Simulation summary

[PBE+D3(BJ)] CdI2-type NiO₂, biaxially strained by +0.5% in the (0001) plane: lowest q = 0 optical phonon frequency ν_opt (minus sign if imaginary) = 477.8 cm⁻¹
[GGA-PBEsol] ordered InP₀.₂₅As₀.₂₅Sb₀.₅ (No. 156), biaxially strained by -2.25% in the (0001) plane: calculated band-gap energy = 0.0 eV
[LDA] BaPbZr₂O₆ (No. 123): formation energy from the elements = -3.3 eV atom⁻¹
[GGA-PBEsol] ordered Hf₀.₇₅Zr₀.₂₅O₂ (No. 111), uniaxial strain ∥ [001]: -3%, transverse dimensions constant: lowest q = 0 optical phonon frequency ν_opt (minus sign if imaginary) = 58.40 cm⁻¹, average high-frequency dielectric constant = 5.353, mean long-wavelength refractive index = 2.314, Δn (ne − no) = -0.115
[PBE+D3(BJ)] InGaS2 (P-6m2), +3% uniaxial strain along [0001], other dimensions held: calculated band-gap energy = 1.2 eV
[GGA-PBE] ordered In₀.₂₅Ga₀.₇₅P₀.₅Sb₀.₅ (No. 6): density of states within about 0.2 eV of the Fermi energy = 0.047 states/eV per atom
[GGA-PBE] La₄Rh₆Ni₆Si (No. 229): length of lattice vector a = 8.269 angstrom
[GGA-PBEsol] θ-TaN (P-6m2): V/N = 11 Å^3/atom [observed: volume 10.78 Å³/atom (diffraction)]
[SevenNet-0 (machine-learned potential)] ordered W₀.₅Mo₀.₅Si₂ (No. 3), biaxially strained by -0.8% in the (010) plane: E(ε) − E(0) = 1.233 meV atom⁻¹, avg. in-plane stress (+ = tension) = -1.803 GPa
[PET-OMat-S (machine-learned potential)] Sr₂MnReBi₄ (No. 119): formation energy from the elements = -0.1 eV atom⁻¹
[MS2] PbSnBi₂ (No. 156), biaxially strained by +1.5% in the (0001) plane (remark: doubtful): mean carrier speed at the Fermi energy = 5.609 10⁵ m/s
[GGA-PBE] ordered CsSnCl₁.₅I₁.₅ (No. 47): formation energy from the elements = -1.2 eV atom⁻¹